Hf2NbB6 (P6/mmm) / DFT (r2SCAN) / ΔE_f: -0.96 eV/atom
AgMgF3 (Pnma), neutral Ag vacancy, Ag-rich / r2SCAN+rVV10 / formation enthalpy: 1.51 eV
CaHf(BO3)2 (R-3), ion: Mn2+ / a hybrid's calculation of manganese's light (HSE06 ΔSCF on r2SCAN+U's structure, scaled to measurement) / Mn²⁺ emission energy: 2.199 eV
Y7Zr8NbN16 (P-1) / DFT (r2SCAN) / ΔE_f: -1.91 eV/atom
triclinic CaSi2O5 / DFT (r2SCAN) / ΔE_f: -3.12 eV/atom [measured: formation enthalpy = -2483 kJ/mol, or -3.217 eV per atom (by high-temperature oxide melt calorimetry)]
CaAl2O4 (P2_1) / DFT (r2SCAN) / clamped-ion dielectric permittivity ε(∞): 2.77 / frequency of the lowest-lying optic mode at the zone centre: 90 1/cm / maximum zone-center phonon frequency with LO-TO splitting: 941 1/cm
MnFeSn4 (110) (I422) / DFT (r2SCAN) (remark: on the first side of (110), next to Fe and Mn) / r2SCAN dissociative adsorption energy of NH3 (adjacent fragments): -0.15 eV
Ca2ZnGe (P21/m) / DFT (r2SCAN) / mass density: 3.64 g cm⁻³ / ΔE vs. competing phases: 31 meV per atom / cohesive energy of the solid: 2.95 eV/atom / total DOS at the Fermi energy: 0.06 per eV per atom
ThPt2Al2 (103) (P4/nmm) / DFT (r2SCAN) / E_vac − E_F: 4.05 eV
cubic perovskite BaSnO3 / derived from a search for surface states (r2SCAN) / bulk bandgap retention at the surface with a semilocal functional: 36 %
ReGa26As27 (F-43m) / r2SCAN with spin-orbit coupling / r²SCAN spin-splitting energy ΔE at the CBM: 7 meV / coefficient of the k-linear term in the conduction-band-edge spin splitting calculated with r2SCAN: 0.33 eV Å / Rashba contribution to the spin texture at the conduction band edge (r2SCAN): 100 % / uniaxial spin fraction at the CB edge (r2SCAN): 50 % / r2SCAN overall share of conduction-band-edge spins along a single axis: 33 % / valence-band-edge valley splitting calculated with r²SCAN: 0.000 meV
TbMoO4Cl (C2/m) / r2SCAN (on a learned potential's structures, which DFT didn't relax again where its forces were small, with any size correction from that potential's own relaxations) / hydrogen interstitial migration energy along the most favorable pathway: 0.421 eV
YBiO3 (R3c) / r2SCAN+rVV10 / bulk modulus B_0: 71 GPa
Sm2Cu2Tl (201) (P4/mbm) / DFT (r2SCAN) / E_ad (intact H2O, r2SCAN): -0.90 eV
ZrAl4C4 (P-3m1) / DFT (PBEsol) / volume: 11.7 Å³/atom
CdGa4P4S (11-20) (R3m) / r2SCAN+rVV10 / electron affinity χ from a semilocal functional: 3.67 eV / semilocal ionization energy: 5.53 eV